First-principles data

B3LYP predicts that beta-GeS2 [P21/c] (on the r2SCAN+rVV10 structure) (remark: it relaxed far from the starting structure) has a calculated smallest direct band-gap energy Eg,dir of 3.79 eV. r2SCAN0 predicts that La2Ti2O7 [P21] (on the r2SCAN structure) has a calculated smallest direct band-gap energy Eg,dir of 5.56 eV. Measurements on La2Ti2O7 (P21) find a band gap of 3.8 eV (monoclinic perovskite). PBE0 gives Ba3Ho2P4S16 [Pbcn] (remark: 4f levels left out) a calculated smallest direct band-gap energy Eg,dir of 4.20 eV. HSE06 gives antifluorite Li2Te [Fm-3m] a calculated smallest direct band-gap energy Eg,dir of 4.04 eV. HSE06 gives ThO2 [Fm-3m] a calculated smallest direct band-gap energy Eg,dir of 6.25 eV. When it is measured, the band gap is 5.4 eV (fluorite (cubic), single crystal, spectroscopic ellipsometry). HSE06 gives Ga4SnS7 [Pc] (structure from r2SCAN relaxation) a calculated smallest direct band-gap energy Eg,dir of 3.45 eV. As measured, it has a band gap of 3.1 eV. vdW-DF2 gives CaPtO3 [Cmcm] a calculated smallest direct band-gap energy Eg,dir of 1.23 eV. r2SCAN0 predicts that crednerite CuMnO2 has a calculated smallest direct band-gap energy Eg,dir of 3.46 eV. G0W0@r2SCAN, plus r2SCAN's shift by spin-orbit coupling gives alpha-TeO2 (structure from r2SCAN relaxation) a calculated smallest direct band-gap energy Eg,dir of 4.57 eV. When it is measured, the smallest direct gap is 3.79 eV (alpha-TeO2 (paratellurite), powder, diffuse reflectance spectroscopy). B3LYP gives LiSrBO3 [P2_1/c] a calculated smallest direct band-gap energy Eg,dir of 6.66 eV. r2SCAN0 predicts that cubic SrTiO3 [Pm-3m] has a calculated smallest direct band-gap energy Eg,dir of 4.80 eV. Experiment gives it a smallest direct gap of 3.75 eV (cubic perovskite). HSE06+D3 gives defect chalcopyrite CdIn2Te4 a calculated smallest direct band-gap energy Eg,dir of 1.72 eV. When it is measured, the smallest direct gap is 1.25 eV (293 K, unpolarized, optical absorption). B3LYP predicts that yttrium iron garnet (Y3Fe5O12) has a calculated smallest direct band-gap energy Eg,dir of 3.48 eV. When Y3Fe5O12 (Ia-3d) is measured, the band gap is 2.8 eV. r2SCAN+U predicts that CaFeSi2O6 [C2/c] has a calculated smallest direct band-gap energy Eg,dir of 3.15 eV. an optimally tuned hybrid with spin-orbit coupling predicts that Ba5In4Te4S7 [Imm2] (on the r2SCAN+rVV10 structure) has a calculated smallest direct band-gap energy Eg,dir of 2.51 eV. When Ba5In4Te4S7 (Imm2) is measured, the band gap is 2.13 eV (optical absorption edge). r2SCAN+rVV10, corrected for spin-orbit coupling predicts that trigonal Te has a calculated smallest direct band-gap energy Eg,dir of 0.13 eV. In the lab, it shows a band gap of 0.34 eV (hexagonal).